Simulation summary

| formula | symmetry | case | observed | functional | calculated band gap [eV] |
|---|---|---|---|---|---|
| orthorhombic ordered Ba0.5Sr0.5Hf0.5Zr0.5O3 | Pmmm | - | - | DFT (PBE) | 3.40 |
| NbVC | P3m1 | - | - | DFT (LDA) | 0.00 |
| trigonal ordered MoS0.25Se1.75 | P3m1 | - | - | HSE06@PBE | 1.03 |
| zinc-blende aluminum phosphide | - | - | band gap = 2.5 eV (4 K, excitonic edge of the indirect gap) | PBEsol0 | 2.87 |
| monoclinic CdCu3O4 | Pm | under an applied pressure of 15 GPa | - | PW91+U | 0.00 |
| orthorhombic WVO4 | Pmma | magnetic ordering: ferromagnetic | - | DFT (PBE) | 0.00 |
| trigonal HfSnSSe3 | P3m1 | +2% isotropic strain within the (0001) plane | - | GW (G₀W₀@LDA) | 0.89 |
| orthorhombic ordered Ge0.5Si0.5O2 | Cmmm | +3% [010] uniaxial strain, lateral dimensions fixed | - | r²SCAN0 | 5.99 |
| orthorhombic AlBAs2 | Pmm2 | - | - | vdW-DF2 | 0.53 |
| tetragonal Ta2Se | P4/nmm | - | band gap = 0 eV (a metal, no gap) | PBE+D3(BJ) | 0.00 |
| cubic Mg4PbSiO8 | F-43m | +3% isotropic strain within the (111) plane | - | HSE06@PBE | 3.05 |
| rhombohedral InGaSe3 | R32 | - | - | AM05 | 0.00 |
| rhombohedral InAlO3 | R32 | +2.25% [0001] uniaxial strain, lateral dimensions fixed | - | HSE06@PBE | 4.04 |
| cubic VZr | Pm-3m | uniaxially strained by +1.2% along [001] | - | PBE+rVV10L | 0.00 |
| tetragonal InPS4 | I-4 | under an applied pressure of 1 GPa | InPS4 (I-4) at ambient pressure: band gap = 3.44 eV | DFT (PBE) | 2.33 |
| FeCoMn2 | F-43m | +2% biaxial strain in the (111) plane, other dimensions held | - | DFT (PBE) | 0.00 |
| InGa2N3 | P63mc | +2% uniaxial strain along [11-20] | - | DFT (r2SCAN) | 0.86 |
| cubic cesium hexachlorobismuthate(III) | Fm-3m | - | - | HSE06@PBE | 4.86 |
| hexagonal ordered In0.5Ga0.5Se | P-6m2 | - | - | GLLB-SC | 1.27 |
| hexagonal Nb5MoN6 | P-6m2 | - | - | DFT (r2SCAN) | 0.00 |
| SnZnGe2N4 | Cm | - | - | PBE0@PBE | 1.49 |
| tetragonal potassium hexabromostannate | P4/mnc | -1.2% isotropic strain within the (001) plane | - | PBE0@PBE | 3.35 |
| CaZrO3 | P4mm | on the lattice of PbZrO3 | - | revPBE | 3.25 |
| tetragonal HfTaNbSi3 | I4mm | - | - | SCAN | 0.00 |